1. bcc neodymium: DFT-r2SCAN magnetic moment at the neodymium sites with 4f moments omitted 0.31 μB
2. La3GaSn6 (Cmmm, orthorhombic): DFT-r2SCAN imaginary dielectric function ε_2 (interband only) at 0.5 eV 96, imaginary dielectric function ε_2 (interband only) at 0.75 eV 57, imaginary dielectric function ε_2 (interband only) at 1 eV 42, imaginary dielectric function ε_2 (interband only) at 1.25 eV 32, imaginary dielectric function ε_2 (interband only) at 1.5 eV 24, imaginary dielectric function ε_2 (interband only) at 2 eV 19
3. Sc3CoAg (Fmmm, orthorhombic): DFT-r2SCAN mean Bader atomic volume of scandium 13.1 Å^3, mean Bader atomic volume of cobalt 27.2 Å^3, mean Bader atomic volume of silver 30.5 Å^3
4. FeGeOTe (P4/nmm, tetragonal): DFT-r2SCAN net magnetic moment μ 0.00 μ_B/atom
5. RbNaInF5 (C2/c, monoclinic): DFT-r2SCAN mean Bader atomic volume of rubidium 27.1 Å^3, mean Bader atomic volume of sodium 9.2 Å^3, mean Bader atomic volume of indium 11.2 Å^3, mean Bader atomic volume of fluorine 18.2 Å^3
6. Hf3Cu4Ge2 (P-62m, hexagonal): DFT-r2SCAN abs. cross section per particle volume (small sphere in water, 400–700 nm) 12 μm²/μm³, abs. cross section per particle volume (small sphere in water, 700–1350 nm) 5.0 μm²/μm³
7. Na3Mg2CoO6 (C2/m, monoclinic): r²SCAN+U ΔE_f -1.91 eV per atom
8. BiCd(BF4)F6 (P2_1/c, monoclinic): DFT-r2SCAN valence-band separation E_v1 − E_v2 0.00 eV
9. Hg2TeBr3 (P2_1/c, monoclinic): r²SCAN + SOC r²SCAN bandgap including SOC 2.08 eV [lab value: band gap 2.03 eV (optical absorption edge)]
10. nitrosyl bromide (NOBr) (P2_1/c, monoclinic): r²SCAN+rVV10 valence-band separation E_v1 − E_v2 0.02 eV
11. Ba4Ir3O10 (P21/c): DFT-r2SCAN worst-axis resistivity scaling figure of merit ρ_0 × λ 327 ×10⁻¹⁶ Ω m², current spin polarization -100 %
12. Pd9Zn2Bi (P4/mmm, tetragonal): DFT-r2SCAN bulk elastic modulus 159 GPa
13. Nb14MoAl (P4/mmm, tetragonal): DFT-r2SCAN 450 nm reflectance 56 %, 550 nm reflectance 58 %, 633 nm reflectance 66 %, 650 nm reflectance 67 %
14. CsSrMnI6 (P1, triclinic): DFT-HSE06 calculated direct band gap 2.04 eV, calculated fundamental gap including spin–orbit effects 1.92 eV
15. Li2Mg2PdCuSn2 (P-4m2), 119Sn Mössbauer spectrum: DFT-r2SCAN Sn Mössbauer shift δ (w.r.t. CaSnO3 or SnO2) 1.62 mm/s, ΔE_Q(Sn) -0.18 mm/s, EFG V_zz (Sn) 2.00 ×10²¹ V/m², asymmetry parameter of the electric field gradient at Sn 0.62
16. NaLi2Np3Se6 (C2/m): DFT-r2SCAN electron effective mass along [010] 0.33 m_0, electron m* at 19° relative to the a–b plane normal 0.47 m_0, effective mass of electrons at an angle of 19° to the crystallographic a axis 0.73 m_0
17. SrN2Br2 (C2/m, monoclinic): r²SCAN+rVV10 EFG V_zz (Sr) 2.99 ×10²¹ V/m², asymmetry parameter of the electric field gradient at Sr 0.00, absolute value of eQV_zz/h at the strontium nucleus 22.1 MHz, highest NQR transition frequency for Sr 3.68 MHz, EFG V_zz (N) -11.4 ×10²¹ V/m², asymmetry parameter of the electric field gradient at N 0.00
18. TiRhPdIn (I-4m2): DFT-r2SCAN shortest Rh–In bond length 2.77 Å, shortest Ti–Pd bond length 2.77 Å, shortest Ti–Rh bond length 2.77 Å
19. C3H10NO5P (P21/c): r²SCAN+rVV10 oxygen 2p occupation number per atom 4.9, normalized first moment of the occupied O 2p projected density of states about the VBM -2.66 eV, nitrogen 2p occupation number per atom 4.0, normalized first moment of the occupied N 2p projected density of states about the VBM -6.39 eV
20. K2LuIrO6 (Fm-3m): DFT-r2SCAN plasma frequency ω_p 1.61 eV, rms electron group velocity at E_F 1.65 ×10⁵ m/s, bulk resistivity × electron mean free path 33.2 ×10⁻¹⁶ Ω m²
21. Sr2AgSn3 (Cm, monoclinic): DFT-r2SCAN orbital-resolved DOS at E_F for Sr 4d (eV⁻¹ per Sr atom) 0.44, orbital-resolved DOS at E_F for Ag 4d (eV⁻¹ per Ag atom) 0.048, orbital-resolved DOS at E_F for Sn 5s (eV⁻¹ per Sn atom) 0.088, orbital-resolved DOS at E_F for Sn 5p (eV⁻¹ per Sn atom) 0.45
22. AuScS2 (R-3m): DFT-r2SCAN m_e* in the ab plane 0.71 m_0, m_e*[001] 0.51 m_0
23. Ba2BiTaS6 (C2/m): DFT-HSE06 calculated direct band gap 1.69 eV, calculated fundamental gap including spin–orbit effects 1.18 eV, calculated minimum direct band gap with spin-orbit coupling 1.40 eV
24. ScTa2S6 (C2/m, monoclinic): r²SCAN+rVV10 ⟨ε_2^inter⟩ (800–2500 nm) 2.0
25. Y2AgNpO8 (C2/m, monoclinic): r²SCAN shifted to the HSE06 gap (remark: Its Ag is formally divalent, but has no moment here. Opposed spins weren't tried, and may lie lower and have a far wider gap, so this state and its values may be false) n(589 nm) at 21° from the a axis 2.09, index of refraction at 589 nm for light polarized 29° from the c-axis 2.46, index of refraction along b at a wavelength of 589 nm 2.59
26. MnCu7Al4 (P-1, triclinic): DFT-r2SCAN plasma frequency ω_p 3.99 eV, rms electron group velocity at E_F 5.16 ×10⁵ m/s, bulk resistivity × electron mean free path 17.3 ×10⁻¹⁶ Ω m², lowest plasma frequency ω_p 3.49 eV, max. plasma freq. 4.45 eV, figure of merit ρλ along the optimal transport axis 14.8 ×10⁻¹⁶ Ω m²
27. Pd4Cu5As (C2/m, monoclinic): DFT-r2SCAN mean Bader atomic volume of palladium 15.5 Å^3, mean Bader atomic volume of copper 11.4 Å^3, mean Bader atomic volume of arsenic 14.5 Å^3
28. CaGe5Br12 (C2/m, monoclinic): r²SCAN+rVV10 shifted to the HSE06 gap lowest photon energy with direct absorption coefficient α_dir ≥ 1 μm⁻¹ 3.41 eV, calculated absorption onset energy minus bandgap 0.38 eV, lowest photon energy with direct absorption coefficient α_dir ≥ 10 μm⁻¹ 3.82 eV, linear absorption coefficient (direct transitions, 589 nm) 0.00 per μm, η_max of an ideal 0.5 μm thick solar cell (direct transitions only) 2.2 %
29. Hf2Fe3Ru (P6_3/mmc, hexagonal): DFT-r2SCAN orbital-resolved DOS at E_F for Hf 5d (eV⁻¹ per Hf atom) 0.41, orbital-resolved DOS at E_F for Fe 3d (eV⁻¹ per Fe atom) 0.50, orbital-resolved DOS at E_F for Ru 4d (eV⁻¹ per Ru atom) 0.48
30. TiRh2Al8 (Immm, orthorhombic): DFT-r2SCAN Re(ε) at 633 nm 8.1, imaginary part of the relative permittivity at 633 nm 21
31. CaAu3Sb2 (Immm, orthorhombic): DFT-r2SCAN shortest Au–Sb bond length 2.67 Å, shortest Ca–Au bond length 3.01 Å
32. UPtGa5 (P4/mmm, tetragonal): DFT-r2SCAN (remark: metallic, and in good metals electrons carry most of the heat) Pugh ratio (K/G) 1.63, longitudinal sound velocity 4.36 km/s, transverse elastic wave velocity v_t 2.54 km/s, average sound velocity 2.81 km/s, Debye characteristic temperature 317 K, minimum lattice thermal conductivity κ_min 0.75 W/m-K